Formula; Symmetry; Case; observed; Method; Remark; Result
Al₃As₆GaIn₂; P31m, no. 157; point defect Ge(Al), site fraction 1/9; -; HSE06; doubtful: the k-mesh, or the interpolation on it, may be too coarse; "calculated max. energy gap near E_F 0.591 eV; net μ_spin per cell 1 μ_B; largest atomic spin magnetic moment 0.131 μ_B"
zirconium(IV) oxide; Pca2₁, no. 29; point defect Fe(Zr), site fraction 1/8; undoped ZrO2 (phase not stated): band gap = 5.8 eV; HISS; -; "calculated max. energy gap near E_F 2.497 eV; calculated HOMO-LUMO gap 2.497 eV; net μ_spin per cell 4 μ_B; largest atomic spin magnetic moment 3.463 μ_B"
As₂Cu₃KRb₂; R-3m, no. 166; point defect Kᵢ[0], 32-atom supercell; -; HSE06; -; "calculated max. energy gap near E_F 1.514 eV; calculated HOMO-LUMO gap 0.000 eV"
Cd₄S₅Te₃Zn₄; P3m1, no. 156; point defect Zn(Te)[0] (next to 3 Cd and 1 Zn), 48-atom supercell; -; HISS; -; "calculated max. energy gap near E_F 1.168 eV; calculated HOMO-LUMO gap 1.168 eV"
CuSe₃SrY; Cmcm, no. 63; point defect Pb(Cu), site fraction 1/6; -; HSE06; -; "calculated max. energy gap near E_F 1.528 eV; calculated HOMO-LUMO gap 0.000 eV"
BeHg6Te7; R3; Cd substituting for Hg (site 1 of 2), 1 in 12; -; r2SCANh+SOC; doubtful: the k-mesh, or the interpolation on it, may be too coarse; "calculated max. energy gap near E_F 0.408 eV; calculated HOMO-LUMO gap 0.408 eV"
Ba₂CaSe₄Sn; P2/m, no. 10; point defect In(Sn), site fraction 1/4; -; HSE06; doubtful: a hybrid seldom loses a moment, so this one has probably kept a false state from its start; "calculated max. energy gap near E_F 1.099 eV; calculated HOMO-LUMO gap 0.000 eV; net μ_spin per cell 0.000 μ_B; largest atomic spin magnetic moment 0.000 μ_B"
Pt₃Rb₂S₄; Fmmm, no. 69; point defect Bi(S), site fraction 1/16; -; r²SCAN; -; "calculated max. energy gap near E_F 1.128 eV; calculated HOMO-LUMO gap 0.229 eV"
AsIn₇P₆; Cm, no. 8; point defect Sb(P) (site 6 of 6), 5.56% Sb-doped; -; TM; -; "calculated max. energy gap near E_F 0.586 eV; calculated HOMO-LUMO gap 0.586 eV"
monoclinic lanthanum monosilicate; -; point defect Nb(Si), site fraction 1/4; La2SiO5 (P21/c): optical gap = 4.94 eV (undoped, indirect Tauc plot, diffuse reflectance); HSE06; -; "calculated max. energy gap near E_F 3.137 eV; calculated HOMO-LUMO gap 1.946 eV; net μ_spin per cell 1 μ_B; largest atomic spin magnetic moment 0.339 μ_B"
gamma-indium(II) selenide; R3m, no. 160; point defect Re(In) (site 2 of 2), site fraction 1/14; undoped InSe (R3m): band gap = 1.35 eV (at an unstated temperature, from exciton peaks in transmission); GW (G₀W₀@r2SCAN); -; "calculated max. energy gap near E_F 0.819 eV; calculated HOMO-LUMO gap 0.819 eV"
InAl6P7; I-4m2; -; -; HSE06; -; "calculated max. energy gap near E_F 2.190 eV; calculated HOMO-LUMO gap 2.190 eV"
CdCl₂FK; P2₁/m, no. 11; -; -; r²SCAN; -; "calculated max. energy gap near E_F 4.608 eV; calculated HOMO-LUMO gap 4.608 eV"
S₄Te₃Zn₇; R3m, no. 160; point defect I(Te) (site 1 of 3), site fraction 1/9; -; HSE06; doubtful; calculated max. energy gap near E_F 1.098 eV
CdMgS₆Zn₄; R3, no. 146; point defect V(Cd)[0], 48-atom supercell; -; HSE06; -; "calculated max. energy gap near E_F 2.788 eV; calculated HOMO-LUMO gap 0.148 eV; net μ_spin per cell 2 μ_B; largest atomic spin magnetic moment 0.316 μ_B"
Cd₃Hg₃SeTe₅; P3m1, no. 156; -; -; HSE12s; -; "calculated max. energy gap near E_F 0.367 eV; calculated HOMO-LUMO gap 0.367 eV"